[GGA-PBEsol] PbSbSe2I in C2/m: volume = 31.5 Å³ per atom
[MS-B86bl] Al2MoTi3 in P-3m1, trigonal, -1.5% uniaxial deformation along [0001] (remark: doubtful: the average over energy may be far from the value at the Fermi level itself, and can even change the other way): electronic density of states near the Fermi level (within about 0.2 eV) = 0.410 states/eV per atom
[GGA-PBEsol] ordered Ge0.5Sn0.5S0.5Te0.5 in P4/mmm, tetragonal: formation energy per atom = -0.11 eV atom⁻¹
[PET-OMat-S (machine-learned potential)] ordered Na0.5Li0.5NbTe2 in P-3m1, trigonal: Voigt–Reuss–Hill shear modulus = 28.12 GPa, polycrystalline Young's modulus (Hill) = 71.16 GPa, C11 = 101.2 GPa, C12 = 39.52 GPa, C13 = 27.74 GPa, C33 = 72.17 GPa
[PBEsol+D3] Ga4HgAs4S in R3m, rhombohedral (remark: doubtful: it includes the strain energy of another functional's geometry): formation energy per atom = -0.36 eV atom⁻¹
[PET-OMat-S (machine-learned potential)] RhCo7 in Fm-3m, +1.5% biaxial strain in the (001) plane: strain energy per atom = 3.206 meV per atom, average of the two in-plane principal stresses (tension taken as positive) = 2.875 GPa
[r²SCANh] AlRuCrHf in F-43m, cubic, (111) plane strained biaxially by +1.6%: maximum atom-resolved spin moment = 3.431 Bohr magnetons
[GW (G₀W₀@HSE06)] CuTlBrI in P3m1, trigonal: theoretical E_g^dir = 2.720 eV
[mBEEF] Mo3C2 in P4/mbm, on the lattice of Mo3B2: electronic density of states near the Fermi level (within about 0.2 eV) = 0.730 states/eV per atom
[rSCAN] Al2CrHf3C2 in P3m1, trigonal (remark: doubtful: a missing or small moment may come from starting with too little spin, or none): electronic density of states near the Fermi level (within about 0.2 eV) = 0.418 states/eV per atom
[MACE-MPA-0 (machine-learned potential)] CoRhSr2N in P4/mmm, tetragonal: bulk modulus = 56 GPa
[PBE+U] SrPdFeF6 in P-31c: formation energy per atom = -2.69 eV atom⁻¹
[rev-vdW-DF2] W3TaSe8 in P-6m2, hexagonal: theoretical band gap E_g = 0.00 eV
[HSE] AuLaCd2Te4 in P2/m, monoclinic: theoretical band gap E_g = 0.00 eV
[sX-LDA] Ca2CO4 in Pnma, orthorhombic, at the lattice parameters of Ca2SiO4: theoretical band gap E_g = 4.51 eV
[GGA-PBEsol] Sr10N4SeS3 in P1, -3% biaxial strain in the (010) plane, other dimensions held: theoretical band gap E_g = 0.81 eV
[r²SCAN] PtV3B4 in Pmmm, orthorhombic: formation energy per atom = -0.73 eV atom⁻¹
[PET-OMAD-S (machine-learned potential)] Co4NbTi2Ge4 in Immm, orthorhombic, (010) plane strained biaxially by -0.75%: strain energy per atom = 1.497 meV per atom, average of the two in-plane principal stresses (tension taken as positive) = -2.348 GPa
[SevenNet-l3i5 (machine-learned potential)] CdCu2SiSeS3 in P1, triclinic: bulk modulus = 66 GPa
[LDA] Ta2MgS4 in Imm2, orthorhombic (remark: doubtful: it includes the strain energy of another functional's geometry): formation energy per atom = -1.41 eV atom⁻¹
[GW (G₀W₀@PBE)] A-type Sc2O3: theoretical E_g^dir = 5.728 eV; vs lab value: Sc2O3 (Ia-3): band gap = 6.3 eV
[HSE] LuAgMo2O8 in P-3m1, at 15 GPa: volume = 14.0 Å³ per atom
[r²SCAN] Sn2ZnSe3 in I4/mmm, tetragonal, at the lattice parameters of CdSn2Se3: theoretical band gap E_g = 0.00 eV
[OFR2] BaMoAsO6 in P-31c: electronic density of states near the Fermi level (within about 0.4 eV) = 0.107 states/eV per atom, spin polarization near the Fermi level = 47.49 %, maximum atom-resolved spin moment = 0.730 Bohr magnetons
[GGA-PBEsol] Au6PtAg in I4/mmm, tetragonal, (110) plane strained biaxially by +0.75%: average of the two in-plane principal stresses (tension taken as positive) = 0.940 GPa
[LDA] C8H6Se2 in P21/c, monoclinic: volume = 11.1 Å³ per atom
[r²SCAN] post-perovskite Fe2O3, (010) plane strained biaxially by -2.4%: cell parameter a = 2.765 Å, lattice constant b = 9.537 Å, unit-cell parameter c = 7.034 Å, mass per unit volume = 5.718 g/cm^3, mean nearest-neighbour (NN) spacing = 2.000 Å, smallest first-neighbour distance of oxygen = 1.990 Å; vs lab value: unstrained Fe2O3 (hexagonal, R-3c): density = 5.24 g/cm³
[r²SCAN] ordered HgAl1.5Ga0.5Te4 in C2, monoclinic: volume = 32.9 Å³ per atom
[LDA] MoSn2S4Se2 in C2/m (remark: doubtful: it includes the strain energy of another functional's geometry): formation energy per atom = -0.46 eV atom⁻¹
[PET-OMAD-S (machine-learned potential)] ordered YSc0.5Al0.5N2 in Cmmm, orthorhombic: lowest optical phonon frequency at Γ (imaginary shown as negative) = -208.5 cm-1
[HSE06+D3(BJ)] C6H2Cl2O4 in P21/c, monoclinic, under 6 GPa: m_e* = 2.28 m0
[r²SCAN+rVV10] CrW5Ta in Fmm2, orthorhombic: electronic density of states near the Fermi level (within about 0.2 eV) = 0.440 states/eV per atom